Computed values

VCrMo2N4 [P-3m1], (0001) biaxial strain, ε = -1.2%; DFT-PBE (remark: doubtful); mean atomic volume 9.1 Å3/atom
wurtz-stannite Li2CdSnS4, (001) biaxial strain, ε = +3.6%; PET-MAD-S 1.6 (machine-learned potential); mean atomic volume 23.9 Å3/atom; vs expt.: unstrained Li2CdSnS4 (Pmn21): volume = 22.48 Å³/atom (296 K, diffraction)
delafossite CuInO2 [R-3m]; PET-OMAD-S (machine-learned potential); mean atomic volume 13.7 Å3/atom; vs expt.: volume = 13.60 Å³/atom (diffraction)
PbSi6C7 [R3m]; DFT-PBE; mean atomic volume 11.5 Å3/atom
GeBi2Te4 [R-3m]; PET-MAD-S 1.6 (machine-learned potential); mean atomic volume 31.6 Å3/atom; vs expt.: volume = 29.61 Å³/atom (diffraction)
FeTaS4 [Cmmm], -0.5% biaxial strain in the (001) plane; DFT-PBE; mean atomic volume 18.2 Å3/atom
Pb2TiNbO6 [P4/mmm]; DFT (LDA); mean atomic volume 12.3 Å3/atom
FeCo7 [P4/mmm], uniaxial [100] strain of -1%; DFT-PBEsol; mean atomic volume 10.5 Å3/atom
CaZn2AsBi [P3m1]; PET-OMAD-S (machine-learned potential); mean atomic volume 23.4 Å3/atom
BaZrTe3 [P6_3/mmc]; DFT-PBE; mean atomic volume 35.1 Å3/atom
Au3Si [Fm-3m]; DFT-PBEsol; mean atomic volume 17.0 Å3/atom
CdMg4O5 [I-4m2], (001) biaxial strain, ε = +1.6%; DFT-PBEsol; mean atomic volume 12.8 Å3/atom
In2PAs [P-4m2]; r2SCAN+D3(BJ); mean atomic volume 26.7 Å3/atom
MgRhP2 [R3m]; DFT-PBE; mean atomic volume 20.9 Å3/atom
TaNbC [P3m1]; AM05; mean atomic volume 13.7 Å3/atom
Pb3AsPO8 [R3m]; PET-OMat-S (machine-learned potential); mean atomic volume 14.7 Å3/atom